| Crystal | Space group | Case | experiment | Method | Remark | Result |
|---|---|---|---|---|---|---|
| cubic SrTiO3 | Pm-3m | - | volume = 11.91 Å³/atom (diffraction) | PET-MAD-S 1.6 (machine-learned potential) | - | cell volume per atom 11.9 Å³ per atom |
| Al$_3$BN$_4$ | P-43m | - | - | PBE | - | ε(0) 10.1 |
| L12 NbZn3 | Pm-3m | - | - | PBE | - | elastic tensor component C$_{44}$ 90.75 GPa; ν (Hill average) 0.252; longitudinal wave speed c$_L$ in a polycrystal 5.301 km s⁻¹; aggregate shear-wave velocity V$_S$ 3.051 km s⁻¹; Debye temperature Θ$_D$ from the average sound velocity 407.2 K |
| WMoS$_2$Se$_2$ | P3m1 | +2.4% (0001) biaxial strain | - | SevenNet-l3i5+D3(BJ) (machine-learned potential) | - | cell volume per atom 19.5 Å³ per atom |
| ordered Hf$_{0.5}$Ti$_{0.5}$Ge | Cmmm | - | - | r2SCAN+rVV10 | - | average DOS within approximately ±0.2 eV of the Fermi level 0.416 states/eV per atom |
| TiReS3Se | P3m1 | at 1.5 GPa | - | rev-vdW-DF2 | - | average DOS within approximately ±0.2 eV of the Fermi level 0.678 states/eV per atom |
| KYSTe | R3m | - | - | PBE | without LO-TO splitting | ω$_{max}$(Γ) 230 cm⁻¹ |
| ordered Si$_{0.5}$Ge$_{0.5}$ | P3m1 | uniaxially strained by +1% along [0001] | - | GW (G0W0 from PBE) | - | calculated minimum vertical band gap 1.483 eV |
| TaW$_2$Mo | Pmmm | - | - | PBEsol | - | average DOS within approximately ±0.2 eV of the Fermi level 0.406 states/eV per atom; mean Fermi velocity ⟨v$_F$⟩ 7.644 10⁵ m/s; intraband plasma frequency ω$_p$ (isotropic average) 7.080 eV; ρ × λ (directional average) 9.322 10⁻¹⁶ Ω m² |
| Sc$_2$O$_2$Se | I4/mmm | - | - | LDA | - | hole effective mass m$_h$* harmonically averaged over directions 0.465 m₀ |
| PtPdGeSi | Pm | - | - | PET-OMAD-S (machine-learned potential) | - | cell volume per atom 15.3 Å³ per atom |
| Sr$_2$OBr$_2$ | Cmmm | lattice fixed to that of Sr$_2$OCl$_2$ | - | LAK | - | calculated minimum vertical band gap 3.796 eV |
| MgCoGeO4 | Imma | +0.5% biaxial strain in the (010) plane | - | LDA | - | net magnetic moment μ 0.00 Bohr magnetons per atom |
| Fe5Co4Ni | Cmmm | +2.4% biaxial strain in the (001) plane | - | PET-OMat-S (machine-learned potential) | - | cell volume per atom 11.6 Å³ per atom |
| YTeCl | P63mc | - | - | PBE+D3(BJ) | - | bulk modulus B 21 GPa |
| Ge$_7$SeTe$_6$ | R3 | - | - | PBEsol | without LO-TO splitting | ω$_{max}$(Γ) 170 cm⁻¹ |
| CuInTe$_2$ (copper indium telluride) | C2/m | -0.5% (100) biaxial strain | unstrained CuInTe2 (I-42d): volume = 29.33 Å³/atom (diffraction) | PBE | - | cell volume per atom 25.1 Å³ per atom |
| Mn$_2$PCl | P3m1 | collinear AFM, moments changing sign from one (11-20) plane to the next | - | PBEsol | - | cell volume per atom 14.4 Å³ per atom |
| ordered Cd$_{0.5}$Zn$_{0.5}$Te | R3m | - | - | PW91 | - | cell volume per atom 32.7 Å³ per atom |
| FeAs2 | Pnnm | - | - | PBE | - | calculated minimum vertical band gap 0.440 eV |
| AuBi2Sb2 | Aea2 | - | - | r²SCAN | - | cell volume per atom 28.8 Å³ per atom |
| AlGaZnO$_4$ | R3m | uniaxially strained by +1.5% along [11-20] | - | PET-OMat-S (machine-learned potential) | - | cell volume per atom 10.7 Å³ per atom |
| Ba$_2$SnZrO$_6$ | P4/mmm | - | - | SevenNet-l3i5 (machine-learned potential) | - | ΔE$_f$ -2.73 eV per atom |
| CuAu-ordered In$_{0.5}$Ga$_{0.5}$Sb | - | - | In0.5Ga0.5Sb (alloy, F-43m): band gap = 0.34 eV | r2SCANh | - | calculated bandgap energy 0.54 eV |